Computed values

[r²SCAN] ordered Sc0.5In0.5N in No. 156, under an applied pressure of 8 GPa: calculated smallest direct gap = 1.992 eV
[HSE] wurtzite InN in P63mc, -2.4% uniaxial strain along [11-20], other dimensions held: calculated smallest direct gap = 0.747 eV, energy relative to the unstrained cell = 6.515 meV/atom, uniaxial stress, positive in tension = -5.891 GPa; vs experiment: unstrained InN (P63mc): band gap = 0.7 eV (300 K, direct)
[DFT-LDA] HfO4Sn in No. 65: calculated smallest direct gap = 2.470 eV
[r²SCAN] wurtzite beryllium sulfide: calculated smallest direct gap = 5.656 eV
[r²SCAN+rVV10] HfZr4S3Se7 in P3m1, +3% uniaxial strain along [11-20]: calculated smallest direct gap = 0.993 eV
[PBE0] AsNOTh2 in No. 156, +1.5% equibiaxial strain in (0001), other strain components zero: calculated smallest direct gap = 2.426 eV
[HISS] Ge3Si6C in Cm, -1.5% uniaxial strain along [001]: calculated smallest direct gap = 1.232 eV, energy relative to the unstrained cell = 3.033 meV/atom, uniaxial stress, positive in tension = -3.510 GPa
[CAM-B3LYP] AsIn4NP2 in No. 115: calculated smallest direct gap = 2.825 eV
[DD-r²SCANH] magnesium selenide (MgSe) in No. 136, +3.38% shear deformation between [001] and [110]: calculated smallest direct gap = 4.472 eV; vs experiment: unstrained MgSe (zinc blende, F-43m): band gap = 4.05 eV (300 K)
[CAM-B3LYP] HgSSe4Zn4 in No. 160, (10-10) in-plane biaxial strain of +1%: calculated smallest direct gap = 3.526 eV, energy relative to the unstrained cell = 1.711 meV/atom, mean in-plane stress, positive in tension = 1.146 GPa
[HSE] Al5Ga2P4Sb3 in No. 160, (11-20) in-plane biaxial strain of +1.5%: calculated smallest direct gap = 0.385 eV, energy relative to the unstrained cell = 5.107 meV/atom, mean in-plane stress, positive in tension = 2.245 GPa
[r²SCAN+rVV10] zirconia (ZrO2) in No. 166: calculated smallest direct gap = 4.657 eV; vs experiment: ZrO2 (monoclinic, P21/c): smallest direct gap = 5.3 eV (electron energy loss spectroscopy)